First-principles data

Rb4V2O5 (P21/c)
functional: PBE+U
lattice parameter a: 6.950 angstrom
b: 6.264 angstrom
unit-cell parameter c: 10.40 angstrom
lattice angle β of the conventional cell: 102.9 °

α-trimagnesium diantimonide, (0001)-plane biaxial strain: -1.5%
functional: r2SCAN meta-GGA
lattice parameter a: 4.499 angstrom
unit-cell parameter c: 7.298 angstrom
density: 4.107 g/cc
mean nearest-neighbor separation: 2.851 angstrom
distance from antimony to the closest atom in its first coordination shell: 2.793 angstrom
longest Sb–neighbour distance in the first coordination sphere: 3.085 angstrom
observed: unstrained Mg3Sb2 (D5_2, P-3m1): a = 4.573, c = 7.229 Å; unstrained Mg3Sb2 (P-3m1): density 3.99 g/cm³

gamma-Nb4N3, (001)-plane biaxial strain: -0.8%
functional: DFT-LDA
lattice parameter a: 4.286 angstrom
unit-cell parameter c: 8.540 angstrom
density: 8.756 g/cc
mean nearest-neighbor separation: 2.138 angstrom
distance from nitrogen to the closest atom in its first coordination shell: 2.135 angstrom
longest N–neighbour distance in the first coordination sphere: 2.149 angstrom
observed: unstrained Nb4N3 (tetragonal ordered, I4/mmm): a = 4.382, c = 8.632 Å; unstrained NbN0.75 (alloy, tetragonal, I4/mmm): density 8.32 g/cm³ (300 K, 42.9 at.% N)

Mn2Fe3 (Fmmm), -1.2% biaxial strain in the (001) plane
functional: DFT (PBEsol)
lattice parameter a: 2.726 angstrom
b: 3.854 angstrom
unit-cell parameter c: 20.02 angstrom
density: 8.761 g/cc
mean nearest-neighbor separation: 2.360 angstrom
distance from iron to the closest atom in its first coordination shell: 2.360 angstrom

RuMo2Si6 (P-3m1)
functional: r2SCAN meta-GGA
lattice parameter a: 3.660 angstrom
unit-cell parameter c: 11.88 angstrom
density: 5.563 g/cc
mean nearest-neighbor separation: 2.458 angstrom
distance from ruthenium to the closest atom in its first coordination shell: 2.431 angstrom
longest Ru–neighbour distance in the first coordination sphere: 2.438 angstrom

ordered Sn0.125Si0.375Ge0.5 (No. 38), (010)-plane biaxial strain: -3%
functional: DFT (PBE)
lattice parameter a: 3.942 angstrom
b: 8.284 angstrom
unit-cell parameter c: 11.17 angstrom
density: 4.493 g/cc
mean nearest-neighbor separation: 2.421 angstrom
distance from germanium to the closest atom in its first coordination shell: 2.389 angstrom

yttrium orthoscandate (YScO3) (No. 156)
functional: DFT (PBE)
lattice parameter a: 3.543 angstrom
unit-cell parameter c: 5.795 angstrom
density: 4.794 g/cc
mean nearest-neighbor separation: 2.172 angstrom
observed: YScO3 (perovskite, Pnma): density 4.931 g/cm³ (from unit-cell volume)

layered perovskite Sr2MoO4, P = 2 GPa
functional: DFT (PBEsol)
lattice parameter a: 3.864 angstrom
unit-cell parameter c: 12.78 angstrom
density: 5.836 g/cc
mean nearest-neighbor separation: 2.110 angstrom
distance from oxygen to the closest atom in its first coordination shell: 1.932 angstrom
longest O–neighbour distance in the first coordination sphere: 2.093 angstrom
observed: Sr2MoO4 (I4/mmm) at ambient pressure: a = 3.918, c = 12.854 Å (powder X-ray diffraction)

2H-MoTe2 (P63/mmc)
functional: rVV10
lattice parameter a: 3.598 angstrom
unit-cell parameter c: 14.23 angstrom
density: 7.310 g/cc
mean nearest-neighbor separation: 2.765 angstrom
distance from molybdenum to the closest atom in its first coordination shell: 2.765 angstrom
longest Mo–neighbour distance in the first coordination sphere: 2.765 angstrom
observed: a = 3.521, c = 13.966 Å (2H, XRD), density 7.78 g/cm³ (hexagonal, powder, theoretical density from lattice constants)

ordered Ba0.5Sr0.5ZrO3 (No. 44)
functional: DFT (PBEsol)
lattice parameter a: 5.860 angstrom
b: 8.240 angstrom
unit-cell parameter c: 5.874 angstrom
density: 5.894 g/cc
mean nearest-neighbor separation: 2.191 angstrom
distance from barium to the closest atom in its first coordination shell: 2.648 angstrom

Nb (Im-3m)
functional: DFT (PBE)
lattice parameter a: 3.307 angstrom
density: 8.535 g/cc
mean nearest-neighbor separation: 2.864 angstrom
observed: a = 3.301 Å (bcc, 298 K), density 8.57 g/cm³ (at STP)

zirconium(II) iodide (ZrI2), 2D form
functional: r2SCAN meta-GGA
lattice parameter a: 3.772 angstrom
b: 6.915 angstrom
mean nearest-neighbor separation: 2.943 angstrom
vertical distance between the top and bottom atoms: 4.403 angstrom